Computed values

| crystal | symmetry | case | functional | remark | result | measured |
|---|---|---|---|---|---|---|
| tetragonal lanthanum copper oxytelluride (LaCuOTe) | P4/nmm | - | DFT-PBE | - | lattice constant a 4.189 Å; lattice constant c 9.430 Å; density 6.946 g/cm³; mean distance to the nearest neighbour 2.537 Å; shortest distance from Cu to its first shell of neighbours 2.668 Å; longest distance from Cu to its first shell of neighbours 2.962 Å | a = 4.181, c = 9.344 Å |
| cubic titanium orthosilicate (TiSiO4) | F-43m | - | DFT-PBEsol | doubtful | hole mass (harmonic mean over directions) 1.641 m_e | - |
| monoclinic NbW2Mo | Pm | -0.75% uniaxial strain along [100] | PET-MAD-S 1.6 (machine-learned potential) | - | volume 16.3 Å³/atom | - |
| cubic CuCd3 | Pm-3m | - | DFT (r2SCAN) | - | elastic constant C44 16.82 GPa; Poisson's ratio (Hill average) 0.403; longitudinal speed of sound in a polycrystal 3.261 km/s; transverse speed of sound in a polycrystal 1.317 km/s; elastic Debye temperature 168.4 K | - |
| orthorhombic TaNbO5 | Pmn21 | -3% biaxial strain in the (001) plane | DFT (LDA) | - | longest distance from Nb to its first shell of neighbours 2.281 Å; strain normal to the (001) plane 2.584 % | - |
| tetragonal ordered CdS0.5Se0.5 | P-4m2 | - | SevenNet-0 (machine-learned potential) | - | shear modulus (Hill average) 13.99 GPa; Young's modulus (Hill average) 38.22 GPa; elastic constant C11 69.63 GPa; elastic constant C12 30.33 GPa; elastic constant C13 42.12 GPa; elastic constant C33 58.08 GPa | - |
| NbTa2ReSe8 | P3m1 | - | optB88-vdW | - | volume 22.6 Å³/atom | - |
| hexagonal In2SbI | P63mc | +2% biaxial strain in the (0001) plane | hybrid DFT (HSE06) | - | calculated band gap 0.97 eV | - |
| tetragonal sodium orthovanadate (Na3VO4) | I-42m | - | PET-OMat-S (machine-learned potential) | without LO-TO splitting | highest zone-center phonon frequency 790 cm-1 | - |
| Y2NBr3 | Ibam | at 4.5 GPa | DFT-PBEsol | - | hole mass (harmonic mean over directions) 0.588 m_e | - |
| Au2AgIn3Sn6 | Cm | - | DFT-PBE | - | volume 25.8 Å³/atom | - |
| orthorhombic La2YAl3O9 | Cmmm | - | DFT-PBE | - | volume 10.8 Å³/atom | - |
| ordered ReSe1.5S0.5 | - | sheet, -0.75% biaxial strain in its plane | PET-MAD-S 1.6 (machine-learned potential) | - | energy relative to the unstrained cell 1.600 meV/atom; mean in-plane stress, positive in tension -1.079 N/m | - |
| monoclinic La2SO6 | C2/c | +0.8% biaxial strain in the (010) plane | DFT-PBE | - | hole mass (harmonic mean over directions) 3.024 m_e; energy relative to the unstrained cell 0.657 meV/atom; mean in-plane stress, positive in tension 1.170 GPa | - |
| tetragonal Cd2ZnS3 | I-4m2 | +3% uniaxial strain along [100] | DFT (LDA) | - | volume 22.0 Å³/atom | - |
| trigonal NiCo5Pd2 | P3m1 | - | DFT (LDA) | - | net magnetic moment 1.12 μB/atom | - |
| rhombohedral Ga2AlB3N6 | R3 | at 1.5 GPa | DFT (LDA) | - | hole mass (harmonic mean over directions) 1.125 m_e | - |
| Sc2AlGaP4 | P3m1 | - | MACE-MPA-0 (machine-learned potential) | - | volume 23.6 Å³/atom | - |
| rhombohedral chromium borate (CrBO3) | R-3c | spins alternating (0001) planes | PBE+U | - | net magnetic moment 0.00 μB/atom | - |
| tetragonal Pb2HfSnO6 | P4/m | -2.25% biaxial strain in the (001) plane | DFT-PBEsol | - | lattice constant a 5.588 Å; lattice constant c 4.234 Å; density 10.14 g/cm³; mean distance to the nearest neighbour 2.156 Å; shortest distance from O to its first shell of neighbours 2.012 Å; longest distance from O to its first shell of neighbours 2.117 Å | - |
| C | Fd-3m | +3% biaxial strain in the (001) plane | DFT (LDA) | - | volume 5.8 Å³/atom | unstrained C (Fd-3m): volume = 5.67 Å³/atom (313 K, diffraction) |
| MoNiGe4 | R-3m | - | WC | - | volume 16.6 Å³/atom | - |
| orthorhombic dicalcium stannide (Ca2Sn) | Pnma | +0.75% shear strain between [010] and [100] | DFT (r2SCAN) | - | energy relative to the unstrained cell 0.162 meV/atom; shear stress 0.216 GPa | - |
| monoclinic In2AlAs3 | Pm | +1.2% uniaxial strain along [100] | DFT-PBE | doubtful: the gap is so narrow that the bands may be inverted | mean electron effective mass 0.02 m_e | - |
| orthorhombic Sr2BiTaO6 | Pmm2 | - | DFT (r2SCAN) | - | hole mass (harmonic mean over directions) 1.134 m_e | - |
| RbNaO8I2 | R-3m | - | mBJ | doubtful | hole mass (harmonic mean over directions) 5.657 m_e | - |
| rhombohedral ordered Sn0.5Ge0.5Se | R-3m | - | PET-MAD-S 1.6 (machine-learned potential) | without LO-TO splitting | highest zone-center phonon frequency 163 cm-1 | - |
| monoclinic K2FeTe2O6 | C2/m | - | PBE+U | - | volume 17.7 Å³/atom | - |
| AuSn8Sb | C222 | at 4 GPa | DFT-PBE | doubtful | density of states within about 0.2 eV of the Fermi level 0.525 states/eV per atom | - |
| monoclinic Zr3V9Ge10 | Cm | - | DFT-PBE | - | formation energy -0.49 eV/atom | - |
| orthorhombic ordered Hf0.5Zr0.5MoSi | Pmc21 | -0.8% biaxial strain in the (001) plane | DFT (r2SCAN) | - | longest distance from Mo to its first shell of neighbours 2.730 Å; strain normal to the (001) plane 0.660 % | - |
| trigonal ordered Si0.5Ge0.25Sn0.25 | P3m1 | -4.5% biaxial strain in the (0001) plane | DFT (r2SCAN) | - | density of states within about 0.2 eV of the Fermi level 0.266 states/eV per atom; energy relative to the unstrained cell 40.40 meV/atom; mean in-plane stress, positive in tension -6.425 GPa | - |